Sc2GaP (Cmcm, no. 63) was studied in r2SCAN, where its bulk modulus equals 88 GPa.

Within r2SCAN, Zn8Ta15WN32 (Cm) is found to have a bulk modulus of 198 GPa.

Within r2SCAN, Ba2Ti2O5 (P4/mmm) is found to have a bulk modulus of 132 GPa.

Within r2SCAN+U, MgFe2Ti2Sn(PO4)6 (R3, no. 146) is found to have a bulk modulus of 122 GPa.

AgSbSe (Pnma, no. 62) was studied in r2SCAN+rVV10, where its bulk modulus equals 47 GPa.

Within r2SCAN, La2Ni15Cu2 (R-3m, no. 166) is found to have a bulk modulus of 155 GPa.

Within r2SCAN+U, Y7GaCr8Te8O48 (P-1, no. 2) is found to have a bulk modulus of 163 GPa.

Sc4GeS2 (Cmcm, no. 63) was studied in r2SCAN+rVV10, where its bulk modulus equals 97 GPa.

Within r2SCAN, BaMg2Bi2 (P-3m1, no. 164) is found to have a bulk modulus of 35 GPa.

Within r2SCAN, cubic titanium trialuminide is found to have a bulk modulus of 116 GPa. In experiments on TiAl3 (I4/mmm), the bulk modulus is 97 GPa (ultrasonic pulse echo).

Al2TeS2 (I41md, no. 109) was studied in r2SCAN+rVV10, where its bulk modulus equals 33 GPa.

LaPd4P2 (P42/mnm, no. 136) was studied in r2SCAN, where its bulk modulus equals 144 GPa.

Within r2SCAN, NaNi2Al9 (P6/mmm, no. 191) is found to have a bulk modulus of 83 GPa.

Li2FePd3 (P4/mmm, no. 123) was studied in r2SCAN, where its bulk modulus equals 103 GPa.

Within r2SCAN+rVV10, TiTaTe4 (P-3m1, no. 164) is found to have a bulk modulus of 33 GPa.

Within r2SCAN, Sr6Ga7O16 (I-43d, no. 220) is found to have a bulk modulus of 90 GPa.

Within r2SCAN, ScTa4C4 (P-3m1, no. 164) is found to have a bulk modulus of 273 GPa.

Within r2SCAN, Li8BaPd4 (I4/mmm, no. 139) is found to have a bulk modulus of 42 GPa.

Within r2SCAN, NiRu63 (Fmm2, no. 42) is found to have a bulk modulus of 338 GPa.

Y7Pt2Se2 (Imm2) was studied in r2SCAN, where its bulk modulus equals 69 GPa.

TiMoN2 (P-6m2, no. 187) was studied in r2SCAN, where its bulk modulus equals 321 GPa.

YAgSi (P-62m) was studied in r2SCAN, where its bulk modulus equals 94 GPa.

HfMn6Si6 (P6/mmm, no. 191) was studied in r2SCAN, where its bulk modulus equals 177 GPa.

Within r2SCAN, Nb48NiSi15 (P1, no. 1) is found to have a bulk modulus of 190 GPa.

Na3Cu2H6 (I4/mmm, no. 139) was studied in r2SCAN, where its bulk modulus equals 46 GPa.

Within r2SCAN, LiMg2Ga (Fm-3m, no. 225) is found to have a bulk modulus of 45 GPa.

sodium hexafluorobismuthate (R-3, no. 148) was studied in r2SCAN+rVV10, where its bulk modulus equals 19 GPa.

Within PBEsol, ScRuSi (P-62m) is found to have a bulk modulus of 172 GPa.

CuInSe2 (P-4m2) was studied in r2SCAN+rVV10, where its bulk modulus equals 65 GPa. Experimentally, CuInSe2 (chalcopyrite, I-42d) has a bulk modulus of 48 GPa.

Zr5N2 (C2/c) was studied in PBEsol, where its bulk modulus equals 156 GPa.

Within r2SCAN+rVV10, gunningite (ZnSO4·H2O) is found to have a bulk modulus of 66 GPa.

Ca3Rh2P2 (Pbcm, no. 57) was studied in r2SCAN, where its bulk modulus equals 81 GPa.